{"formula": "Cd3Se2Te", "sg": "#36", "case": "-3.6% strain along [100], no Poisson relaxation", "xc": "PET-OMAD-S+D3(BJ) (machine-learned potential)", "remark": "without LO-TO splitting", "highest zone-center phonon frequency [cm-1]": 214}
{"formula": "ReCrBa2O6", "sg": "#225", "xc": "SevenNet-l3i5 (machine-learned potential)", "remark": "without LO-TO splitting", "highest zone-center phonon frequency [cm-1]": 642}
{"formula": "Sn2SSe", "sg": "#25", "case": "-1.5% strain along [010], no Poisson relaxation", "xc": "DFT (PBE)", "remark": "without LO-TO splitting", "highest zone-center phonon frequency [cm-1]": 117}
{"formula": "NiMnPd2O4", "sg": "#12", "xc": "PET-OMat-S (machine-learned potential)", "remark": "without LO-TO splitting", "highest zone-center phonon frequency [cm-1]": 623}
{"formula": "ZrTe2", "case": "2D sheet, uniaxial ε = -0.5% along the shortest lattice translation", "xc": "CHGNet 0.3.0 (machine-learned potential)", "remark": "without LO-TO splitting", "highest zone-center phonon frequency [cm-1]": 123}
{"formula": "Cu8PdMg3", "sg": "#115", "xc": "MACE-MPA-0 (machine-learned potential)", "remark": "without LO-TO splitting", "highest zone-center phonon frequency [cm-1]": 298}
{"formula": "L12 Rh3Ti", "xc": "RPBE", "remark": "without LO-TO splitting", "highest zone-center phonon frequency [cm-1]": 203}
{"formula": "BiTaK2O6", "sg": "#123", "xc": "PET-MAD-S 1.6 (machine-learned potential)", "remark": "without LO-TO splitting", "highest zone-center phonon frequency [cm-1]": 762}
{"formula": "Mg2RbAsSe", "sg": "#119", "xc": "MACE-MPA-0 (machine-learned potential)", "remark": "without LO-TO splitting", "highest zone-center phonon frequency [cm-1]": 292}
{"formula": "Ga3AsSb2", "sg": "#119", "xc": "PET-MAD-S 1.6 (machine-learned potential)", "remark": "without LO-TO splitting", "highest zone-center phonon frequency [cm-1]": 244}
{"formula": "zinc-blende InP", "sg": "F-43m", "xc": "revPBE", "remark": "without LO-TO splitting", "highest zone-center phonon frequency [cm-1]": 284, "experimental value": "highest zone-centre phonon = 308.2 cm⁻¹ (zincblende, 4.2 K, quoted from earlier work)"}
{"formula": "Zr3Si3N8", "sg": "#146", "xc": "PET-OMat-S (machine-learned potential)", "remark": "without LO-TO splitting", "highest zone-center phonon frequency [cm-1]": 889}
{"formula": "MoNi", "sg": "P4/mmm", "case": "+0.8% biaxial strain in the (001) plane", "xc": "DFT-LDA", "remark": "without LO-TO splitting", "highest zone-center phonon frequency [cm-1]": 246}
{"formula": "NbZrN2", "sg": "#187", "xc": "DFT-LDA", "remark": "without LO-TO splitting", "highest zone-center phonon frequency [cm-1]": 667}
{"formula": "InAgAuPd", "sg": "#216", "xc": "DFT-LDA", "remark": "without LO-TO splitting", "highest zone-center phonon frequency [cm-1]": 163}
{"formula": "Ba2HfO4", "sg": "I4/mmm", "xc": "optB88-vdW", "remark": "without LO-TO splitting", "highest zone-center phonon frequency [cm-1]": 541}